Computed values

MgSnN2 [Pmc21]; hybrid DFT (HSE06); volume 14 Å³/atom
LaMg2PtIn2 [Cmcm]; DFT (r2SCAN); formation energy -0.6 eV/atom
Na2TiO3 [Cmc2_1]; r2SCANh; volume 14 Å³/atom
Rb4P2O7 [Cm]; DFT (r2SCAN); density 3.47 g/cm³; energy above competing phases 26 meV/atom; cohesive energy 4.66 eV/atom
Sr2ScO3Cl [P4/nmm]; r2SCAN+rVV10; volume 17 Å³/atom
SrAcMnFeO6 [P4/nmm]; r2SCAN+U; density 7.26 g/cm³; energy above competing phases 35 meV/atom; states at Fermi level 0.10 per eV per atom
Cd2B2O5 [P-1]; DFT (r2SCAN); density 5.14 g/cm³; energy above competing phases -3 meV/atom; cohesive energy 5.25 eV/atom
ZrCl [P-3m1]; rev-vdW-DF2; volume 22 Å³/atom; vs experiment: ZrCl (R-3m): volume = 22.37 Å³/atom (diffraction)
La3Re2N7 [I4/mmm]; DFT (r2SCAN); volume 14 Å³/atom
Mg2ZnN2 [I4/mmm]; DFT (r2SCAN); density 3.97 g/cm³; energy above competing phases 14 meV/atom; cohesive energy 3.50 eV/atom
CuO [P4_2/mmc]; DFT (r2SCAN); calculated least direct gap 0.83 eV
Ca4FeO5 [R-3m], transition: Néel; r2SCAN+U+rVV10 fit to orders; mean-field Néel temperature by the fit to orders 88 K; Curie-Weiss temperature by the fit to orders 87 K; magnon bandwidth by the fit to orders 17 meV; magnon speed by the fit to orders 0.4 km/s
Na3MgNbO5 [P-1]; DFT (r2SCAN); volume 11 Å³/atom
AgCr3V2S8 [Cm]; DFT (r2SCAN); calculated band gap 0.0 eV
Mg(CO2)(SO4) [Imm2]; DFT (r2SCAN); density 2.29 g/cm³; energy above competing phases 67 meV/atom; cohesive energy 5.06 eV/atom
NaBeN [Pnma]; r2SCAN+rVV10; formation energy -0.8 eV/atom